Simulation summary

compound & space group & case & method & result & experiment \\
\hline
rocksalt SrO & - & - & PBE & unit-cell parameter a 5.196 Å & a = 4.931 Å (diffraction) \\
triclinic Ba1 O7 P2 Zn1 & P-1 & - & HSE06+D3 & optical permittivity ε_opt 2.79 & - \\
3R-CuGaO2 & - & - & r2SCAN, harmonic & highest Γ-point phonon frequency including LO-TO splitting 755 cm⁻¹ & - \\
Ag2CrO4 & Pnma & on the r2SCAN structure & HSE06 & computed lowest direct bandgap 2.55 eV & - \\
C14 HfMn2 & P63/mmc & - & r2SCAN & V/N 16 Å³ per atom & volume 14.79 Å³/atom (diffraction) \\
hexagonal Cu1 Ge1 La3 Se7 & P63 & - & r2SCAN0 & unit-cell parameter a 10.769 Å; lattice constant c 6.166 Å & a = 10.62 Å (hexagonal) \\
C54 TiSi2 & Fddd & - & vdW-DF-cx & bulk modulus 148 GPa & bulk modulus 148.9 GPa (single crystal, Hill average of Nakamura's measured elastic constants) \\
monoclinic CdSiO3 & - & - & r2SCAN0 & unit-cell parameter a 6.939 Å; b-axis lattice constant 7.239 Å; lattice constant c 15.014 Å; lattice parameter β 94.85 deg & a = 6.946, b = 7.256, c = 15.07 Å (on the paper's own axes) \\
Co2MnSn & Fm-3m & - & r2SCAN+rVV10 & enthalpy of formation -0.2 eV per atom & formation enthalpy -62.5 kJ/mol, or -0.162 eV per atom (give or take 0.029, at 298 K, by direct synthesis calorimetry) \\
tetragonal Ru2 Si2 U1 & I4/mmm & - & HSEsol & enthalpy of formation -1.0 eV per atom & - \\
ε-FeSi & P213 & - & AM05 & elastic stiffness coefficient c33 436 GPa; elastic stiffness coefficient c44 168 GPa; elastic stiffness coefficient c66 168 GPa & C44 125.2 GPa (single crystal, 300 K) \\
orthorhombic Cu2 Y1 & Imma & - & rev-vdW-DF2 & V/N 18 Å³ per atom & volume 18.07 Å³/atom (diffraction) \\